First-principles data

Within DFT (LDA), KAgSnCl6 [P312, #149] is found to have a bulk modulus of 21 GPa. Within DFT-PBEsol, Ti2Ru4AgAl3 [P4mm, #99] is found to have a bulk modulus of 184 GPa. Within HSE12s, SrIrZn2 [R3m] is found to have a bulk modulus of 63 GPa. Sn4GeTe5 [I4] was studied in DFT-PBEsol, where its bulk modulus equals 44 GPa. Measurements on Sn0.8Ge0.2Te (alloy, Fm-3m) find a bulk modulus of 36.89 GPa (diamond-anvil synchrotron X-ray diffraction at room temperature). La2TeS [R-3m, #166] was studied in SevenNet-l3i5 (machine-learned potential), where its bulk modulus equals 59 GPa. Within PET-OMat-S (machine-learned potential), TaWCoRu5 [Immm, #71] is found to have a bulk modulus of 271 GPa. RhAuSn2 [P-3m1, #164] was studied in DFT-PBEsol, where its bulk modulus equals 123 GPa. MoTaW4 [Cmmm, #65] was studied in EAM (force field), where its bulk modulus equals 279 GPa. Sn2S2SeTe [P3m1, #156] was studied in rVV10, where its bulk modulus equals 32 GPa. Within DFT-PBEsol, Hg4S2SeTe [P3m1, #156] is found to have a bulk modulus of 51 GPa. Within MACE-MPA-0 (machine-learned potential), La4Cu3Ge [Pmm2, #25] is found to have a bulk modulus of 42 GPa. Within DFT-PBEsol, Ca2In3Sn [Cm, #8] is found to have a bulk modulus of 42 GPa. InGaBAs3 [Cm] was studied in PET-MAD-S 1.6 (machine-learned potential), where its bulk modulus equals 75 GPa. Within PET-MAD-S 1.6 (machine-learned potential), PtPd2Au [P4/mmm] is found to have a bulk modulus of 181 GPa. W2GaC [P63/mmc, #194] was studied in DFT-HSE06, where its bulk modulus equals 232 GPa. HfTiNbGe [P4mm, #99] was studied in MACE-MPA-0 (machine-learned potential), where its bulk modulus equals 142 GPa.